When Ba₃KIO₇ (R3m) (nonmagnetic calculation) is calculated with r2SCAN+rVV10, the formation energy is -1.70 eV per atom.
We ran r2SCAN+rVV10 on PbCuAsS3 (Pmn21) and found that its formation energy is -0.40 eV per atom.
When SrCa3O4 (Cmmm) is calculated with r2SCAN+rVV10, the formation energy is -3.19 eV per atom.
Experiment gives TaN (phase not stated) a formation enthalpy of -1.26 eV/atom (298 K). When theta-TaN (P6̄m2) is calculated with r2SCAN+rVV10, the formation energy is -1.42 eV per atom.
We ran r2SCAN on Ca₃O₂CN₂ (P3̄m1) and found that its formation energy is -2.10 eV per atom.
Measurements on NiSe2 (Pa-3) find a formation enthalpy of -109 kJ/mol (give or take 0.044, at 298 K). We ran r2SCAN+rVV10 on marcasite-type NiSe₂ (Pnnm) and found that its formation energy is -0.34 eV per atom.
When cubic spinel In₂CdO₄ is calculated with r2SCAN+rVV10, the formation energy is -1.75 eV per atom.
When GeNF (R3̄m) is calculated with r2SCAN+D4, the formation energy is -1.11 eV per atom.